First-principles data

According to HSE06+SOC, holes in SrGeTeO6 (space group P312) (remark: The holes are so heavy that they may hop rather than move in bands, which the calculation assumes) has a Seebeck coefficient at 300 K (doping 1e+18 per cm³) of 822 μV/K, a Seebeck coefficient at 300 K (doping 1e+19 per cm³) of 623 μV/K, a Seebeck coefficient at 300 K (doping 1e+20 per cm³) of 425 μV/K and a Seebeck coefficient at 300 K (doping 1e+21 per cm³) of 227 μV/K.
According to r2SCAN+U, triclinic Mg2MnO6Sb (space group P1) has a highest phonon frequency of 737 cm-1, a highest longitudinal phonon frequency at gamma of 735 cm-1, a mean phonon frequency of 393 cm-1, a Debye temperature of the mean phonon frequency of 754 K, a widest phonon gap of 28 cm-1 and a zero point energy of 73.1 meV/atom.
According to HSE06+SOC, free carriers (electrons) in tetragonal As4CdIn2Sn (space group I-42m) has a highest power factor over relaxation time (with a coefficient of at least 100 microvolt per K, 900 K) of 3.3 ×10¹⁰ W/(m K² s).
According to DFT-r2SCAN, monoclinic Ag2Al2S3Se (space group C2) (remark: signs depend on the cell's orientation) has a piezoelectric strain coefficient (d14) of 1.8 pC/N, a piezoelectric strain coefficient (d16) of 8.8 pC/N, a piezoelectric strain coefficient (d21) of 5.7 pC/N, a piezoelectric strain coefficient (d22) of 0.6 pC/N, a piezoelectric strain coefficient (d23) of -6.1 pC/N and a piezoelectric strain coefficient (d25) of -5.0 pC/N.
According to DFT-r2SCAN, Al4CO4 (space group Cmc21) has a highest polar longitudinal frequency of 954 cm-1.
According to r2SCAN+rVV10 and r2SCAN, hexagonal Se2Zr (space group P63mc) (remark: signs depend on the cell's orientation) has a piezoelectric stress coefficient (e15) of -0.07 C/m², a piezoelectric stress coefficient (e31) of 0.05 C/m² and a piezoelectric stress coefficient (e33) of 0.06 C/m².
At the DFT-HSE06 level, triclinic HfO12Sr4Zr3 (space group P-1) shows an electronic permittivity of 3.98, a refractive index of 1.99, a birefringence of 0.008, a reflectance below the gap of 0.110 and an electronic polarisability of 32.9 Å³ per formula unit.
According to DFT-r2SCAN, InPO4 (space group Pnma) has a mean phonon frequency (In) of 163 cm-1, a mean phonon frequency (P) of 645 cm-1 and a mean phonon frequency (O) of 516 cm-1.
At the DFT-r2SCAN level, Ca2InN (space group Cmcm) shows a highest mode slope of 7.3 cm-1/GPa, a highest mode Gruneisen parameter of 0.72, a least Gruneisen parameter of modes from 50 cm-1 of 0.13 and a bulk modulus of 47 GPa.
According to DFT-r2SCAN, monoclinic Ba2CaF8 (space group Cm) has a rms displacement at 298 K (F, a) of 0.131 Å, a rms displacement at 298 K (F, b) of 0.133 Å and a rms displacement at 298 K (F, c) of 0.136 Å.
According to r2SCAN+SOC, holes in YInS2 (space group R3m) has a Seebeck coefficient at 900 K (doping 1e+18 per cm³) of 514 μV/K, a Seebeck coefficient at 900 K (doping 1e+19 per cm³) of 324 μV/K and a Seebeck coefficient at 900 K (doping 1e+20 per cm³) of 147 μV/K.
At the r2SCAN+rVV10 level, tetragonal BiOPSr4 (space group I4mm) (remark: without LO-TO splitting) shows a top optical phonon of 331 cm-1.
According to DFT-r2SCAN, cubic Ba6O8Zr (space group Fm-3m) has a mean phonon frequency (Ba) of 96 cm-1, a mean phonon frequency (Zr) of 209 cm-1 and a mean phonon frequency (O) of 297 cm-1.
At the r2SCAN+U level, Sr2CoSi2O7 (space group P-421m) shows a mean phonon frequency (Sr) of 131 cm-1, a mean phonon frequency (Co) of 215 cm-1, a mean phonon frequency (Si) of 588 cm-1 and a mean phonon frequency (O) of 474 cm-1.
According to DFT-r2SCAN, L10 NiPt has a nearest neighbours (Ni–Pt) of 2.62 Å.
According to DFT-r2SCAN, orthorhombic B4GeO7 (space group Pmn21) has a rms displacement at 298 K (O, a) of 0.062 Å, a rms displacement at 298 K (O, b) of 0.064 Å and a rms displacement at 298 K (O, c) of 0.062 Å.
According to DFT-PBEsol, Nd2Ni7P4 (space group Pmn21) has a highest phonon energy of 55 meV.
At the r2SCAN+rVV10 and r2SCAN level, monoclinic GeKS4Y (space group P21) (remark: signs depend on the cell's orientation) shows a piezoelectric strain coefficient (d14) of -1.3 pC/N, a piezoelectric strain coefficient (d16) of -3.7 pC/N, a piezoelectric strain coefficient (d21) of 1.6 pC/N, a piezoelectric strain coefficient (d22) of 3.8 pC/N, a piezoelectric strain coefficient (d23) of -4.3 pC/N and a piezoelectric strain coefficient (d25) of 1.0 pC/N.
At the DFT-r2SCAN level, tetragonal B2CRh2Y (space group I4/mmm) shows a superconducting gap of 0.053 meV, a London penetration depth of 50 nm, a coherence length of 1500 nm, a Sommerfeld coefficient with phonon enhancement of 6.7 mJ/(K² mol of formula units), a states of both spins at Fermi level of 0.34 per eV per atom and a plasma energy of 4.7 eV.
At the DFT-HSE06 level, orthorhombic KMnNaO2 (space group Cccm) shows an electronic permittivity of 3.10, a refractive index of 1.76, a birefringence of 0.057, a reflectance below the gap of 0.076 and an electronic polarisability of 7.60 Å³ per formula unit.
At the HSE06+SOC level, electrons in Ba2YO3F (space group P4/nmm) shows a Seebeck coefficient at 900 K (doping 1e+18 per cm³) of -593 μV/K, a Seebeck coefficient at 900 K (doping 1e+19 per cm³) of -395 μV/K, a Seebeck coefficient at 900 K (doping 1e+20 per cm³) of -202 μV/K and a Seebeck coefficient at 900 K (doping 1e+21 per cm³) of -61 μV/K.
At the DFT-r2SCAN level, Y2VO4(PO4) (space group I-4m2) (remark: signs depend on the cell's orientation) shows a piezoelectric stress coefficient (e15) of -0.27 C/m² and a piezoelectric stress coefficient (e31) of 0.09 C/m².
According to r2SCAN+U, SrWF6 (space group P-1) has a rms displacement along one axis at 0 K (Sr) of 0.043 Å, a rms displacement along one axis at 0 K (W) of 0.033 Å and a rms displacement along one axis at 0 K (F) of 0.069 Å.
At the DFT-r2SCAN level, rhombohedral BaO8Se2Zn (space group R-3) shows an electronic permittivity of 3.15, an ionic permittivity of 6.20, a refractive index of 1.78, a birefringence of 0.050, a reflectance below the gap of 0.078 and an electronic polarisability of 16.5 Å³ per formula unit.
According to DFT-r2SCAN, rhombohedral C2MoTi (space group R3m) (remark: without LO-TO splitting) has a top optical phonon of 739 cm-1.
In the lab, As2Cr2Sr (I4/mmm) shows a Debye temperature of 256 K (calorimetric, T^3 term of the heat capacity). At the DFT-r2SCAN level, tetragonal As2Cr2Sr (space group I4/mmm) shows a highest phonon frequency of 263 cm-1, a mean phonon frequency of 156 cm-1, a Debye temperature of the mean phonon frequency of 300 K, a widest phonon gap of 0 cm-1, a zero point energy of 29.1 meV/atom and an isochoric specific heat at 298 K of 0.345 J/(g K).
At the r2SCAN+SOC level, p-type carriers in tetragonal GaHf2Ni2Sb (space group I-42d) (remark: The undoped crystal's own electrons and holes change the coefficient by 10 μV/K or more up to 10¹⁹ per cm³ at 600 K and up to 10²⁰ at 900 K, and the second set's often at heavier doping and lower temperature too. Those values, of which some even have their sign reversed, hang on the gap, and on giving electrons and holes the same relaxation time. HSE06 gives these bands a gap of 0.50 eV) shows a Seebeck coefficient at 600 K (doping 1e+18 per cm³) of 151 μV/K, a Seebeck coefficient at 600 K (doping 1e+19 per cm³) of 484 μV/K, a Seebeck coefficient at 600 K (doping 1e+20 per cm³) of 309 μV/K and a Seebeck coefficient at 600 K (doping 1e+21 per cm³) of 131 μV/K.
At the DFT-r2SCAN level, Cu2TiAl (space group Fm-3m) shows a phonon-limited resistivity at 300 K of 15.0 μΩ cm.
According to HSE06+SOC, electrons in K2NaAlF6 (space group Fm-3m) has a highest power factor over relaxation time (300 K) of 3.1 ×10¹⁰ W/(m K² s), a highest power factor over relaxation time (600 K) of 8.6 ×10¹⁰ W/(m K² s) and a highest power factor over relaxation time (900 K) of 16 ×10¹⁰ W/(m K² s).
According to r2SCAN and r2SCAN+rVV10, LaGaSe2 (space group Cm) has a refractive indices for light polarised (at θ = 3° from z and φ = 0° from x) of 3.248, a refractive indices for light polarised (at θ = 87° from z and φ = 180° from x) of 3.342 and a refractive indices for light polarised (along b) of 3.586.
At the DFT-r2SCAN level, double perovskite CdO6Sr2Te shows an electronic permittivity of 3.85, an ionic permittivity of 9.88, a refractive index of 1.96, a birefringence of 0.008, a reflectance below the gap of 0.106 and an electronic polarisability of 16.0 Å³ per formula unit.
According to r2SCAN and HSE06, hexagonal CaCoOS (space group P63mc) has a static permittivity of 9.6.